Calculated properties

We ran DFT (PBEsol) on MgCu2-type W2Zr (under uniaxial strain of -1.2% in the [111] direction) and found that its volume per atom is 18 Å3/atom. In experiments on unstrained W2Zr (Fd-3m), the volume is 18.36 Å³/atom (diffraction).